With HSE06 hybrid DFT, we obtain for alpha-KHF2 (#140) a calculated band gap of 9.5 eV.
Calculations on SrV4O9 (P4/n) with r2SCAN+rVV10 yield a calculated band gap of 1.7 eV.
With HSE06 hybrid DFT, we obtain for F40 Mg7 Sb8 Sn1 (#1) a calculated band gap of 5.1 eV.
Calculations on La2 O5 Zn2 (#62) with DD-RSH-CAM with spin-orbit coupling yield a calculated band gap of 4.7 eV.
With HSE06 hybrid DFT, we obtain for Cr1 O7 P2 (#4) a calculated band gap of 2.1 eV.
Calculations on Cr1 Li3 Ni4 O8 (#12) with r2SCAN meta-GGA yield a calculated band gap of 0.0 eV.
With HSE06 hybrid DFT, we obtain for La4 O12 Ti3 (#148) a calculated band gap of 4.6 eV. Experimentally, La4 O12 Ti3 (R-3) has a band gap of 3.95 eV (powder, diffuse reflectance onset).
Calculations on As1 Sb3 Te6 (#160) with HSE06 hybrid DFT yield a calculated band gap of 0.6 eV.
With rev-vdW-DF2, we obtain for Cd2ZnTe3 (Cc) a calculated band gap of 0.7 eV.
Calculations on Cu2 Hg1 Se1 Sn1 Te3 (#8) with HSE06 hybrid DFT yield a calculated band gap of 0.3 eV.
Calculations on chalcopyrite AgAlS2 (#122) with r2SCAN meta-GGA yield a calculated band gap of 2.5 eV. As measured, AgAlS2 (I-42d) has a band gap of 3.13 eV (chalcopyrite).
With r2SCAN meta-GGA, we obtain for SrVTeO6 (P-31c) a calculated band gap of 0.9 eV.
With r2SCAN+rVV10, we obtain for Ag3 Bi1 Se4 (#12) a calculated band gap of 0.0 eV.
Calculations on Br9 Hf2 Rb1 (#13) with r2SCAN+rVV10 yield a calculated band gap of 3.4 eV.
With r2SCAN+rVV10, we obtain for Al1 Cs1 Se2 (#15) a calculated band gap of 3.4 eV.
Calculations on Cu28 La3 Lu1 O48 (#202) with r2SCAN+U yield a calculated band gap of 0.6 eV.